Calculated properties

Task: estimate the HSE06@PBE result for Ga7InSSe7 (space group P3m1) (applied [1-100]–[0001] shear of +2.25%).
Answer: calculated band gap 1.61 eV

Task: estimate the LAK result for a nanosheet of GeInSbTe4.
Answer: calculated band gap 0.59 eV

Task: estimate the DFT (PBEsol) result for Ce3InO (space group Pm-3m).
Answer: calculated band gap 0.00 eV

Q: What does HSE06@PBE give for a nanosheet of Cl2PSbSn2 (in the Sn2AsPCl2 lattice)?
A: The calculated band gap is 1.48 eV.

Q: What does DFT (PBE) give for tetragonal germanium dioxide (applied [100]–[001] shear of +4.5%)?
A: The calculated band gap is 1.19 eV.
In experiments on unstrained GeO2 (rutile, P42/mnm), the band gap is 4.68 eV (10 K, optical absorption).

Q: What does SCAN give for NiAs-type molybdenum mononitride (space group P6_3/mmc) (applied [1-100]–[11-20] shear of +2.25%)?
A: The calculated band gap is 0.00 eV.
When unstrained MoN (phase not stated) is measured, the band gap is 0 eV (a metal, no gap).

Task: estimate the hybrid DFT (HSE06) result for B7InN8 (space group Cmm2).
Answer: calculated band gap 3.79 eV

Q: What does HSE06@PBE give for AgF2Na (space group R-3m)?
A: The calculated band gap is 3.28 eV.

Q: What does revPBE give for InS (indium monosulfide) (space group P6_3mc)?
A: The calculated band gap is 0.00 eV.
Measurements on InS (orthorhombic, Pnnm) find a band gap of 1.9 eV.

Q: What does PBE+D3(BJ) give for BiSe4Ta (space group P-6m2) (+1.5% (0001) biaxial strain, out-of-plane dimension fixed)?
A: The calculated band gap is 0.00 eV.

Q: What does DFT (r2SCAN) give for A15 IrMo3 (under biaxial strain of -1.2% in the (001) plane)?
A: The calculated band gap is 0.00 eV.
Experimentally, unstrained IrMo3 (Pm-3n) has a band gap of 0 eV (a metal, no gap).

Q: What does PBE+D3(BJ) give for TlGaSeTe (space group P-6m2) (-3% biaxial strain in the (0001) plane)?
A: The calculated band gap is 0.00 eV.

Q: What does GW (G₀W₀@PBE) give for Cs2Se (cesium selenide) (space group P6_3/mmc)?
A: The calculated band gap is 3.19 eV.

Task: estimate the rev-vdW-DF2 result for orthorhombic lanthanum scandate.
Answer: calculated band gap 3.92 eV
Experiment gives LaScO3 (Pnma) a band gap of 6.0 eV (onset of optical conductivity).

Q: What does PBE+D3 give for Ge3N8Sn3 (space group R3) (under biaxial strain of +1.6% in the (0001) plane)?
A: The calculated band gap is 0.23 eV.

Q: What does hybrid DFT (HSE06) give for CGeSi2 (space group P-6m2) (pressurized to 1 GPa)?
A: The calculated band gap is 0.00 eV.

Q: What does DFT (r2SCAN) give for BaBiNa (space group P-62m)?
A: The calculated band gap is 0.90 eV.

Task: estimate the GW (G₀W₀@PBE) result for Ni2In-type rubidium sulfide.
Answer: calculated band gap 3.78 eV

Task: estimate the DFT (PBEsol) result for Cu6Ir3Pt (space group P-6m2) (+2.4% biaxial strain in the (0001) plane, other dimensions held).
Answer: calculated band gap 0.00 eV

Q: What does HSE03 give for CdZn3STe3 (space group Pmm2)?
A: The calculated band gap is 1.19 eV.

Q: What does HSE06@PBE give for CuAu-ordered GaInP2?
A: The calculated band gap is 1.75 eV.
Experimentally, GaInP2 (alloy, F-43m) has a band gap of 1.9 eV (295 K).

Task: estimate the DFT (r2SCAN) result for α-O4SnW.
Answer: calculated band gap 1.29 eV
As measured, it has a band gap of 1.7 eV (α (orthorhombic), indirect, approximate).

Task: estimate the HSE03 result for Al2InN3 (space group Immm) (in the Sc2InN3 lattice).
Answer: calculated band gap 1.98 eV

Task: estimate the PBE0 result for Ca3P2 (calcium phosphide) (space group P-3m1).
Answer: calculated band gap 2.29 eV